When unstrained K (Im-3m) is measured, the volume is 71.77 Å³/atom (66 K, diffraction). With PBE+D4, we obtain for K [Im-3m] (+2% uniaxial strain along [110]) an average volume per atom of 70.6 Å³/atom. Measurements on unstrained Sn (I41/amd) find a longitudinal speed of sound of 3.32 km/s (293 K, isotropic solid) and a transverse speed of sound of 1.67 km/s (298 K). Measurements on unstrained Sn (gray, Fd-3m) find a Debye temperature of 210 K. Calculations on α-Sn [Fd-3m] (+0.75% biaxial strain in the (110) plane) with PBEsol yield a longitudinal acoustic velocity (polycrystalline average) of 3.522 km/s, an isotropic aggregate V_S of 1.976 km/s and a Debye temperature Θ_D from the average sound velocity of 199.6 K. When unstrained PtS (P42/mmc) is measured, the volume is 18.36 Å³/atom (diffraction). Calculations on tetragonal PtS (uniaxial [001] strain of +1%) with optB88-vdW yield an average volume per atom of 19.1 Å³/atom. With PBEsol, we obtain for ordered Sc0.5Al0.5N [C2/m] an average volume per atom of 11.5 Å³/atom. In experiments on LiMgPdSn (F-43m), the volume is 16.54 Å³/atom (diffraction). With PBEsol, we obtain for LiMgPdSn [F-43m] an average volume per atom of 16.6 Å³/atom. Calculations on CaMg2Bi2 [P-3m1] with PET-OMAD-S (machine-learned potential) (remark: without LO-TO splitting) yield a maximum zone-center phonon frequency (no LO-TO splitting) of 231 1/cm. With PBEsol, we obtain for ScAuGe [P63mc] (at 5 GPa) a relative volume change of -3.991 %. Experiment gives KSn (I41/acd) a volume of 37.84 Å³/atom (diffraction). Calculations on KSn [Cmcm] with PET-OMat-S (machine-learned potential) yield an average volume per atom of 42.2 Å³/atom. With PBEsol, we obtain for θ-TaN (uniaxial [1-100] strain of +0.75%) an average transverse strain of -0.158 %. With PBEsol, we obtain for ScGaN2 [R-3m] (-1% biaxial strain in the (0001) plane) an isotropic aggregate V_S of 4.429 km/s and a Debye temperature Θ_D from the average sound velocity of 680.3 K. Experimentally, Sr (Fm-3m) has a density of 2.64 g/cm³ (fcc, 293.15 K) and a = 6.087 Å (fcc, 298 K). Calculations on fcc Sr with PBEsol yield a theoretical density of 2.805 g/cm3, a mean nearest-neighbor separation of 4.186 angstrom, an a-axis lattice constant of 5.920 angstrom and a mean Sr-site bond distance (CN = 12) of 4.186 angstrom. With PBE, we obtain for TiSi3C4 [P-4m2] (remark: doubtful) an electron band mass of 0.38 m_e.